Computed values

We ran r2SCAN on Ba$_2$InO$_3$F [P4/nmm, #129] ((001) biaxial strain, ε = -2%) and found that its lattice constant a is 4.094 Å, its lattice constant c is 14.20 Å, its density is 6.369 g/cm³, its mean distance to the nearest neighbour is 2.339 Å, its shortest distance from F to its first shell of neighbours is 2.720 Å and its longest distance from F to its first shell of neighbours is 3.152 Å.
When Ta$_2$WMoN$_4$ [Pmm2, #25] is calculated with r2SCAN, the lattice constant a is 2.869 Å, the lattice constant b is 2.899 Å, the lattice constant c is 10.05 Å, the density is 13.86 g/cm³ and the mean distance to the nearest neighbour is 2.197 Å.
When Al$_3$P$_2$As [P3m1, #156] (at p = 2 GPa) is calculated with r2SCAN, the lattice constant a is 3.888 Å, the lattice constant c is 9.524 Å, the density is 2.901 g/cm³, the mean distance to the nearest neighbour is 2.365 Å, the shortest distance from As to its first shell of neighbours is 2.405 Å and the longest distance from As to its first shell of neighbours is 2.433 Å.
We ran r2SCAN on GeSi5 [I-4m2] (-1% uniaxial strain along [110]) and found that its lattice constant a is 3.858 Å, its lattice constant c is 16.45 Å, its density is 2.890 g/cm³, its mean distance to the nearest neighbour is 2.360 Å, its shortest distance from Ge to its first shell of neighbours is 2.387 Å and its longest distance from Ge to its first shell of neighbours is 2.387 Å.
When Ga$_2$Al$_2$PAs$_3$ [Fmm2, #42] ((001) biaxial strain, ε = -0.75%) is calculated with r2SCAN, the lattice constant a is 7.892 Å, the lattice constant b is 7.892 Å, the lattice constant c is 11.31 Å, the density is 4.237 g/cm³, the mean distance to the nearest neighbour is 2.401 Å and the shortest distance from P to its first shell of neighbours is 2.375 Å.
We ran r2SCAN+rVV10 on GeAs$_2$Te$_4$ [R-3m, #166] ((0001) biaxial strain, ε = -1.2%) and found that its lattice constant a is 4.037 Å, its lattice constant c is 40.80 Å, its density is 6.340 g/cm³, its mean distance to the nearest neighbour is 2.858 Å, its shortest distance from As to its first shell of neighbours is 2.814 Å and its longest distance from As to its first shell of neighbours is 2.988 Å. Experimentally, unstrained GeAs2Te4 (trigonal, R-3m) has a = 4.083, c = 40.38 Å and a density of 6.26 g/cm³ (X-ray density).
When W$_2$SO$_5$ [P4mm, #99] ((110) biaxial strain, ε = +1.5%) is calculated with HSE06, the lattice constant a is 5.207 Å, the density is 5.038 g/cm³, the mean distance to the nearest neighbour is 1.866 Å, the longest distance from W to its first shell of neighbours is 2.102 Å and the strain normal to the (110) plane is 0.143 %.
We ran r2SCAN on Cr$_7$Ge [Pm-3, #200] and found that its lattice constant a is 4.534 Å, its density is 7.777 g/cm³, its mean distance to the nearest neighbour is 2.310 Å, its shortest distance from Cr to its first shell of neighbours is 2.235 Å and its longest distance from Cr to its first shell of neighbours is 2.777 Å.
We ran r2SCAN on KN3 [R-3m] and found that its lattice constant a is 4.172 Å, its lattice constant c is 16.23 Å, its density is 1.652 g/cm³, its mean distance to the nearest neighbour is 1.595 Å, its shortest distance from K to its first shell of neighbours is 2.853 Å and its longest distance from K to its first shell of neighbours is 2.853 Å. Measurements on KN3 (I4/mcm) find a density of 2.04 g/cm³ (293 K).
When CdZn2STe2 [I-4m2] is calculated with HSE06, the lattice constant a is 4.270 Å, the lattice constant c is 18.18 Å, the density is 5.316 g/cm³, the mean distance to the nearest neighbour is 2.568 Å, the shortest distance from Cd to its first shell of neighbours is 2.793 Å and the longest distance from Cd to its first shell of neighbours is 2.793 Å.
We ran r2SCAN on VTi2SiC4 [P3m1] and found that its lattice constant a is 3.212 Å, its lattice constant c is 10.69 Å, its density is 3.874 g/cm³, its mean distance to the nearest neighbour is 1.948 Å, its shortest distance from Si to its first shell of neighbours is 1.878 Å and its longest distance from Si to its first shell of neighbours is 1.946 Å.
When SrZnInCdGa [C2, #5] is calculated with r2SCAN, the lattice constant a is 6.275 Å, the lattice constant b is 12.01 Å, the lattice constant c is 4.442 Å, the density is 6.309 g/cm³, the mean distance to the nearest neighbour is 2.814 Å and the mean distance from Ga to its 4 nearest neighbours is 2.791 Å.
When InAl$_3$AsSb$_3$ [Cm, #8] ((001) biaxial strain, ε = +1%) is calculated with HSE06, the lattice constant a is 14.51 Å, the lattice constant b is 4.383 Å, the lattice constant c is 7.480 Å, the density is 4.516 g/cm³, the mean distance to the nearest neighbour is 2.610 Å and the shortest distance from In to its first shell of neighbours is 2.768 Å.
When TiN [P-62m, #189] is calculated with r2SCAN, the lattice constant a is 5.093 Å, the lattice constant c is 2.795 Å, the density is 4.909 g/cm³ and the mean distance to the nearest neighbour is 2.032 Å. When TiN (Fm-3m) is measured, the density is 5.29 g/cm³.
We ran r2SCAN on HfPdGa [P-6m2] and found that its lattice constant a is 4.410 Å, its lattice constant c is 3.005 Å, its density is 11.64 g/cm³ and its mean distance to the nearest neighbour is 2.683 Å.
We ran HSE06 on Pb$_2$SnS$_3$ [Immm, #71] ((010) biaxial strain, ε = +1.5%) and found that its lattice constant a is 4.246 Å, its lattice constant b is 5.900 Å, its lattice constant c is 12.75 Å, its density is 6.544 g/cm³, its mean distance to the nearest neighbour is 2.950 Å and its shortest distance from Pb to its first shell of neighbours is 2.951 Å.
We ran r2SCAN on ZrPdIn$_5$ [P4/mmm, #123] and found that its lattice constant a is 4.651 Å, its lattice constant c is 7.170 Å, its density is 8.261 g/cm³ and its mean distance to the nearest neighbour is 2.870 Å.
We ran HSE06+D3 on InSe [C2/m, #12] and found that its lattice constant a is 11.52 Å, its lattice constant b is 4.075 Å, its lattice constant c is 5.101 Å, its density is 5.705 g/cm³, its mean distance to the nearest neighbour is 2.664 Å and its β of the conventional cell is 109.6 °. Experimentally, InSe (phase not stated) has a density of 5.55 g/cm³.
When K$_2$Li$_2$SeTe [P4mm, #99] (uniaxial strain ε = -1.2% along [110]) is calculated with r2SCAN, the lattice constant a is 4.639 Å, the lattice constant c is 7.536 Å, the density is 3.058 g/cm³, the mean distance to the nearest neighbour is 2.943 Å, the shortest distance from Te to its first shell of neighbours is 2.810 Å and the longest distance from Te to its first shell of neighbours is 2.810 Å.
We ran r2SCAN on ScWF$_6$ [Fm-3m, #225] and found that its lattice constant a is 8.093 Å, its density is 4.295 g/cm³ and its mean distance to the nearest neighbour is 2.017 Å.
When GdCuOSe [P4/nmm, #129] is calculated with PBEsol, the lattice constant a is 3.876 Å, the lattice constant c is 8.568 Å, the density is 8.146 g/cm³, the mean distance to the nearest neighbour is 2.366 Å, the shortest distance from Se to its first shell of neighbours is 2.476 Å and the longest distance from Se to its first shell of neighbours is 2.476 Å. Measurements on it find a = 3.921 Å.
When Sr3Sc2Cu2O5Se2 [I4/mmm] is calculated with HSE06, the lattice constant a is 4.099 Å, the lattice constant c is 26.80 Å, the density is 5.294 g/cm³ and the mean distance to the nearest neighbour is 2.304 Å.
When CsYS$_2$ [R3m, #160] is calculated with HSE06, the lattice constant a is 4.074 Å, the lattice constant c is 24.29 Å, the density is 4.081 g/cm³ and the mean distance to the nearest neighbour is 2.941 Å.
We ran r2SCAN on Hf$_2$ZrGa$_3$Al$_6$ [Fmmm, #69] ((001) biaxial strain, ε = -0.8%) and found that its lattice constant a is 5.460 Å, its lattice constant b is 8.979 Å, its lattice constant c is 16.55 Å, its density is 6.705 g/cm³, its mean distance to the nearest neighbour is 2.730 Å and its shortest distance from Al to its first shell of neighbours is 2.730 Å.